Calculated properties

zinc-blende InP in F-43m, #216, +1.5% [110] uniaxial strain
functional: Vashishta (force field)
average volume per atom: 25.4 Å³/atom
lab value: unstrained InP (F-43m): volume 25.27 Å³/atom (diffraction)

Hf1 Se1 Si1 in P4/nmm, #129, under biaxial strain of +2% in the (001) plane
functional: r²SCAN
average volume per atom: 18.5 Å³/atom
lab value: unstrained Hf1 Se1 Si1 (P4/nmm): volume 18.27 Å³/atom (diffraction)

Fe6 Si6 Zr1 in Cmmm, #65, +2.25% [1-100] uniaxial strain
functional: PET-OMat-S (machine-learned potential)
average volume per atom: 12.4 Å³/atom

As2 Ga2 In1 Sb1 in Imm2, #44, under biaxial strain of +2% in the (001) plane
functional: PBEsol
average volume per atom: 26.8 Å³/atom